{"formula": "Sc2MnAuC", "sg": "P4/mmm", "case": "at 6 GPa", "xc": "DFT (PBEsol)", "remark": "not the ground state", "density of states within about 0.2 eV of the Fermi level [states/eV per atom]": 0.677, "largest spin moment on one atom [μB]": 0.000, "spin polarisation near the Fermi level [%]": -13.82}
{"formula": "B4N3As", "sg": "P3m1", "case": "-1.2% biaxial strain in the (0001) plane", "xc": "BLYP", "density of states within about 0.2 eV of the Fermi level [states/eV per atom]": 0.167, "energy relative to the unstrained cell [meV/atom]": 3.583, "mean in-plane stress, positive in tension [GPa]": -3.078}
{"formula": "TaRh", "sg": "P4/mmm", "xc": "HSEsol", "density of states within about 0.2 eV of the Fermi level [states/eV per atom]": 0.569, "mean Fermi velocity [10⁵ m/s]": 8.302}
{"formula": "TiPd2Cu", "sg": "I4/mmm", "case": "on the lattice of HfPd2Cu", "xc": "rev-vdW-DF2", "density of states within about 0.2 eV of the Fermi level [states/eV per atom]": 0.540, "mean Fermi velocity [10⁵ m/s]": 3.743}
{"formula": "MoCu3", "sg": "Pmm2", "xc": "DFT (r2SCAN)", "density of states within about 0.2 eV of the Fermi level [states/eV per atom]": 0.571, "mean Fermi velocity [10⁵ m/s]": 3.249, "Drude plasma energy (mean over directions) [eV]": 4.764, "resistivity times mean free path, ρλ (mean over directions) [10⁻¹⁶ Ω m²]": 11.71}
{"formula": "MoCd4", "sg": "Im-3m", "xc": "HISS", "density of states within about 0.2 eV of the Fermi level [states/eV per atom]": 0.231, "spin polarisation near the Fermi level [%]": -98.95, "shear modulus (Hill average) [GPa]": 18.61, "Young's modulus (Hill average) [GPa]": 48.62, "elastic constant C11 [GPa]": 51.27, "elastic constant C12 [GPa]": 37.03}
{"formula": "Nb2WMo", "sg": "Cmm2", "xc": "HISS", "density of states within about 0.2 eV of the Fermi level [states/eV per atom]": 0.600, "mean Fermi velocity [10⁵ m/s]": 6.233}
{"formula": "TaPtSe3Te", "sg": "Cm", "xc": "vdW-DF-cx", "remark": "doubtful: the average over energy may be far from the value at the Fermi level itself, and can even change the other way", "density of states within about 0.2 eV of the Fermi level [states/eV per atom]": 0.578}
{"formula": "Ca2LaGaN", "sg": "P4/mmm", "xc": "DFT-LDA", "density of states within about 0.2 eV of the Fermi level [states/eV per atom]": 0.998}
{"formula": "Zr2Al", "sg": "I4/mcm", "case": "+4.5% uniaxial strain along [100]", "xc": "hybrid DFT (HSE06)", "density of states within about 0.2 eV of the Fermi level [states/eV per atom]": 0.851, "energy relative to the unstrained cell [meV/atom]": 12.38, "uniaxial stress, positive in tension [GPa]": 4.628}
{"formula": "bcc Na", "case": "-2.25% biaxial strain in the (111) plane, other dimensions held", "xc": "DFT (r2SCAN)", "density of states within about 0.2 eV of the Fermi level [states/eV per atom]": 0.432, "mean Fermi velocity [10⁵ m/s]": 11.30, "Drude plasma energy (mean over directions) [eV]": 6.234, "Drude plasma energy (in the basal plane) [eV]": 6.237, "Drude plasma energy (along c) [eV]": 6.229, "resistivity times mean free path, ρλ (mean over directions) [10⁻¹⁶ Ω m²]": 13.88, "experiment": "unstrained Na (Im-3m): plasma energy = 5.7 eV (Drude fit to optical data), plasma energy = 5.91 eV (from optical plasma edge, core polarisation neglected)"}
{"formula": "W3Fe", "sg": "Fm-3m", "xc": "OFR2", "remark": "not the ground state", "density of states within about 0.2 eV of the Fermi level [states/eV per atom]": 0.535, "mean Fermi velocity [10⁵ m/s]": 3.020, "spin polarisation near the Fermi level [%]": 21.14, "largest spin moment on one atom [μB]": 1.964}